- Th2S3-type titanium sesquioxide: DFT-HSE06 formation energy from the elements -3.01 eV/atom [expt.: Ti2O3 (R-3c): formation enthalpy = -1521 kJ/mol, or -3.153 eV/atom (298 K, Kubaschewski thermochemical tables)]
- Ba4 Ga3 Si1 (Amm2, #38), spin-orbit: if heavy: phonons alone in r2SCAN, at 300 K r2SCAN electron-phonon resistivity at 300 K, SOC-corrected where applicable 314.08 uOhm cm, electron mean free path λ at 300 K (r2SCAN, with any SOC correction) 1.4 nm
- ilmenite-type sodium bismuthate(V): DFT-r2SCAN magnetization M 0.00 Bohr magnetons per atom
- ilmenite-type ZnGeO3 (R-3): DFT-HSE06 calculated E$_{gap}$ 4.42 eV
- Ca2 Cd1 Se3 (Cc, #9): DFT-HSE06 calculated E$_{gap}$ 3.21 eV
- In1 P1 Pd5 (P4/mmm, #123): DFT-r2SCAN shear modulus 60 GPa, elastic modulus 160 GPa
- U2N2Te (I4/mmm): DFT-r2SCAN formation energy from the elements -1.67 eV/atom
- Ga1 Ni6 Si1(110) (Fm$\bar{3}$m, #225): DFT-r2SCAN γ$_{surf}$ 2.29 J m-2
- tin(IV) sulfide (Fd$\bar{3}$m, #227): DFT-HSE06 calculated E$_{gap}$ 2.07 eV [expt.: SnS2 (hexagonal, P-3m1): band gap = 2.3 eV]
- Cs1 La1 Te2 (R$\bar{3}$m, #166): AMSET without the carriers' screening of phonons (r2SCAN's bands fitted to HSE06's, with spin-orbit coupling) AMSET-calculated hole mobility μ$_{h}$ at 600 K 6 cm²/(V s), p-type PF_max (AMSET, 600 K) 2.2 μW/(cm K²), AMSET-predicted Seebeck coefficient α at n$_{h}$ = 10¹⁹ cm⁻³ and T = 600 K 340 uV/K, peak p-type ZT at 600 K with an assumed lattice thermal conductivity 0.12, μ$_{h}$ (AMSET, 600 K, second-best axis) 9 cm²/(V s), polar optical phonon scattering rate of holes in the pure crystal at 600 K 374.9 per ps
- barium monogermanide (Cmcm, #63): DFT-r2SCAN spectral width of the hyperbolic region 0.00 eV, chroma in the L*a*b* color space 4, L* colour parameter 70, colour coordinate a* 1, b* (yellowness/blueness) -4, plasma energy (minimum over polarisation directions) 0.84 eV
- Al1 As1 Mg2 N4 (Pmn2$_{1}$, #31): DFT-r2SCAN optical dielectric constant calculated with r2SCAN 4.35
- AgCu2SbS4 (I-42m), temperature: 300: DFT-HSE06 lattice part of the thermal conductivity parallel to c at 300 K (Boltzmann transport theory, HSE06 hybrid DFT) 1.69 W m⁻¹ K⁻¹
- inverse trirutile Cr$_{2}$TeO$_{6}$, temperature: 300: Boltzmann equation in the hybrid HSE06 (remark: without scattering by spins) average κ$_{L}$ at 300 K (HSE06, BTE) 45.99 W m⁻¹ K⁻¹, lattice thermal conductivity along the least conductive direction at 300 K (BTE, HSE06) 41.43 W m⁻¹ K⁻¹, ratio of maximum to minimum directional lattice thermal conductivity at 300 K from the Boltzmann transport equation with HSE06 1.33
- Ba1 Pd1 S2(110) (Cmcm, #63): r2SCAN+rVV10 γ$_{surf}$ 0.53 J m-2
- C1 Hf2 N4 (P$\bar{3}$m1, #164): evGW0 from r2SCAN lowest direct quasiparticle bandgap at the evGW₀ level 4.18 eV
- sodium potassium niobate (Pm, #6): HSEsol magnetization M 0.00 Bohr magnetons per atom
- P1 Pd5 (C2/m, #12): phonons alone in r2SCAN, at 300 K electron mean free path λ at 300 K (r2SCAN, with any SOC correction) 7.3 nm, intrinsic (phonon-limited) resistivity ρ at 300 K 19.35 uOhm cm
- Hg1 Mg2 Te3 (Imm2, #44), temperature: 300, mass of: Hg, mass: 24.3: Boltzmann equation in r2SCAN, with Hg's mass set to 24.3 wave-like tunneling fraction of the lattice thermal conductivity at 300 K from the Boltzmann transport equation in r2SCAN with the mass of one element altered 2.11 %, four-phonon scattering fraction for heat-carrying modes at 300 K from the Boltzmann transport equation with r2SCAN and an altered atomic mass for one element 26.8 %, mean free path Λ$_{50}$ at which the normalized cumulative κ$_{lat}$ reaches 0.5 (r²SCAN BTE, one element's mass modified, T = 300 K) 140.8 nm, κ$_{L}$ along a at 300 K (BTE, r2SCAN, one element's mass modified) 4.73 W m⁻¹ K⁻¹, b-axis lattice thermal conductivity at 300 K (BTE, r2SCAN) with the atomic mass of one element changed 5.14 W m⁻¹ K⁻¹, c-axis lattice thermal conductivity at 300 K from the Boltzmann transport equation in r2SCAN with the atomic mass of one element altered 5.03 W m⁻¹ K⁻¹
- B36 C1 Mg3 Si9 (R3m, #160): DFT-r2SCAN hydrostatic charge constant (d$_{h}$) 2.6 pC/N, algebraically smallest principal piezoelectric strain constant under a polar-axis field -0.3 pC/N, largest shear component of the piezoelectric tensor d$_{ij}$ 2.7 pC/N, maximum thickness-shear mode (TSM) coupling k² 0.7 %
- Ag1 Al1 S4 Zn2 (I$\bar{4}$2m, #121): DFT-r2SCAN formation energy from the elements -0.94 eV/atom
- Cu2 Ge1 Hg1 Se2 Te2 (C2, #5): Boltzmann equation in r2SCAN+rVV10 (remark: without scattering by electrons) r2SCAN Boltzmann-transport lattice thermal conductivity anisotropy (highest/lowest direction) at 300 K 1.27, worst-direction phonon thermal conductivity k$_{ph}$ at 300 K (Boltzmann transport, r2SCAN) 1.54 W m⁻¹ K⁻¹, orientation-averaged phonon thermal conductivity at 300 K from r²SCAN Boltzmann transport calculations 1.81 W m⁻¹ K⁻¹
- Al2 As1 Bi1 (I$\bar{4}$2d, #122), temperature: 300, mass of: Bi, mass: 121.8: Boltzmann equation in r2SCAN+rVV10, with Bi's mass set to 121.8 orientation-averaged phonon thermal conductivity at 300 K from the Boltzmann transport equation using r²SCAN and a modified mass for one element 27.84 W m⁻¹ K⁻¹, maximum directional κ$_{L}$ at 300 K from the r2SCAN phonon Boltzmann transport equation with one element's mass modified 29.11 W m⁻¹ K⁻¹, lattice thermal conductivity along the least conductive direction at 300 K (BTE, r2SCAN, one element's atomic mass modified) 25.30 W m⁻¹ K⁻¹, ratio of κ$_{ph}$ along the most conductive direction to that along the least conductive at 300 K with one element assigned a different mass (Boltzmann transport, r²SCAN meta-GGA) 1.15, direction-averaged κ$_{L}$ at 300 K without isotope scattering (r2SCAN phonon BTE, modified atomic mass for one element) 27.84 W m⁻¹ K⁻¹, r²SCAN BTE mode-averaged phonon linewidth normalized by frequency at 300 K with mass substitution on one element 0.32 %
- As1 Na1 Sr1 (P$\bar{6}$2m, #189): DFT-HSE06 formation energy from the elements -0.97 eV/atom